First-principles data

crystal, space group, case, method, remark, result, experimental value
BaSrNb4O12, P2/m, -, MACE-MPA-0 (machine-learned potential), -, Hill-averaged shear modulus G_H 49.90 GPa; Hill-averaged Young's modulus 130.3 GPa; highest zone-center phonon frequency of the computed cell 830.1 1/cm; polycrystalline Poisson's ratio ν (Hill average) 0.306; polycrystalline longitudinal sound velocity 5.910 km/s; polycrystalline transverse sound velocity 3.124 km/s, -
Rh₂Nb, Cmcm, -, r²SCAN+rVV10, -, formation energy from the elements -0.5 eV atom⁻¹, -
gadolinium orthogallate, C2/m, -, DFT (r2SCAN), -, net magnetization 1.4 Bohr magnetons per atom, -
W2MoS3Se3, Cm, -, GFN1-xTB (tight binding), doubtful: it relaxed to a cell whose proportions differ from the given one's by over 8%, volume 18 Å³/atom, -
HfZnN₂, I4̄2d, +0.8% biaxial strain parallel to (001), DFT (r2SCAN), -, lowest Γ-point phonon frequency excluding acoustic modes (imaginary reported as negative) 139.3 1/cm; ⟨ε_∞⟩ 6.250; static refractive index n(0) averaged over directions 2.500; extraordinary minus ordinary refractive index 0.040, -
Sc₂Sr₃O₅Se, P4/mmm, -, DFT (r2SCAN), -, lowest Γ-point phonon frequency excluding acoustic modes (imaginary reported as negative) 28.68 1/cm; ⟨ε_∞⟩ 4.357; static refractive index n(0) averaged over directions 2.087, -
InCdLiSe₃, Cm, -, M05-2X, -, calculated electronic band gap 4.3 eV, -
Rb2OsO2F4, C2/m, -, r²SCAN-L, -, formation energy from the elements -2.2 eV atom⁻¹, -
ZnBaF₅, C2/c, -, hybrid DFT (HSE06), -, volume 18 Å³/atom, -
KNaSnPbBr6, R3, -, DFT (r2SCAN), -, mass density 4.028 g/cm3; mean NN distance 2.974 Å; lattice parameter along the a axis 7.821 Å; c-axis length 20.25 Å; Pb–neighbour distance averaged over the 6 closest atoms 3.037 Å; Sn–neighbour distance averaged over the 6 closest atoms 2.998 Å, -
Ru₂LaSi₂B, P4/mmm, at the lattice parameters of LaRu₂Al₂B, DFT (r2SCAN), -, out-of-plane (c-axis) ρλ product 13.10 10⁻¹⁶ Ω m², -
W₂SiP, P4mm, -, r²SCAN+rVV10, -, formation energy from the elements -0.3 eV atom⁻¹, -
Zr3TaNi2, Fmm2, -, EAM (force field), -, bulk modulus B 142 GPa, -
zinc titanium nitride, P3m1, -, PET-OMAD-S (machine-learned potential), -, lowest Γ-point phonon frequency excluding acoustic modes (imaginary reported as negative) 53.01 1/cm, -
SnHfO₄, Cmmm, at 5 GPa, DFT (PBEsol), -, volume 12 Å³/atom, -
InAl₃Ba₂Se₄Te₄, Pm, -, PBEsol+D3, doubtful: it includes the strain energy of another functional's geometry, formation energy from the elements -1.0 eV atom⁻¹, -
Pt₅CdAs, P4/mmm, -, DFT (r2SCAN), -, mass density 16.86 g/cm3; mean NN distance 2.604 Å; lattice parameter along the a axis 3.981 Å; c-axis length 7.226 Å; average distance from the As site to its 8 nearest neighbors 2.519 Å, -
Sc2Zr2BiSb, I4mm, -, PET-OMat-S (machine-learned potential), without LO-TO splitting, highest-frequency Γ mode without LO–TO splitting 220 1/cm, -
alpha-AuTi, -, -, DFT (r2SCAN), -, calculated electronic band gap 0.0 eV, -
K2AcLaS4, P2/m, -, MACE-MPA-0 (machine-learned potential), -, bulk modulus B 33 GPa, -
Mg₅Se₂Te₃, I4̄m2, under uniaxial strain of +1.6% in the [001] direction, DFT (PBEsol), -, energy difference ΔE with respect to the unstrained lattice 0.440 meV per atom; axial stress under uniaxial loading (tensile positive) 0.300 GPa, -
Nb3Rh, Pm-3n, +1.5% biaxial strain in the (001) plane, WC, -, calculated electronic band gap 0.0 eV, "unstrained Nb3Rh (Pm-3n): band gap 0 eV (a metal, no gap)"
CuAu₄Ni, P4/mmm, -, DFT (PBEsol), -, lowest Γ-point phonon frequency excluding acoustic modes (imaginary reported as negative) 53.00 1/cm, -
Na2TaBiO6, R3, -, v2-sregTM, -, directionally averaged hole effective mass (harmonic mean) 3.806 m0, -
Cd₂MgSTe₂, P3m1, -, WC, -, conduction-band effective mass 0.10 m0, -
Zn₅MgO₆, P3̄m1, at 12 GPa, HSEsol, -, volume 9 Å³/atom, -
Rb2CdF2Br2, I4/mmm, -, rev-vdW-DF2, -, calculated minimum direct energy gap 3.146 eV, -
PdIrZr₆, I4/mmm, at the lattice parameters of Ti₆IrPd, DFT (PBEsol), -, phonon-induced electrical resistivity parallel to the basal plane at 300 K 21.46 μΩ-cm; c-axis resistivity due to electron-phonon scattering at 300 K 42.07 μΩ-cm; λ_e-ph 0.768; electron mean free path at 300 K 3.929 nm, -
ZnMg₃O₄, R3̄m, -, DFT (LDA), -, directionally averaged hole effective mass (harmonic mean) 1.157 m0, -
ZrRuRhGa, F-43m, -, DFT (LDA), -, volume 15 Å³/atom, -
rock-salt BaO, Fm-3m, +1.6% uniaxial strain along [001], hybrid DFT (HSE06), -, mass density 5.975 g/cm3; mean NN distance 2.754 Å; shortest O–neighbor distance in the first coordination shell 2.754 Å; d_max from O to its first coordination shell 2.810 Å; mean transverse normal strain -0.435 %, unstrained BaO (Fm-3m): density 5.992 g/cm³
Bi₄TeSe₅, Cm, -, r²SCAN+D3(BJ), -, calculated electronic band gap 0.6 eV, -